## lithium manganese(III) oxide (No. 122)
r²SCAN results
maximum local magnetic moment: 3.04 μB
magnetization: 0.00 T
energy by which FM order is favored over the best competing order: -86 meV per magnetic atom
lab value: LiMnO2 (Pmmn): ordered moment = 3.69 μB (for Mn, at 11 K, by neutron diffraction, on a powder)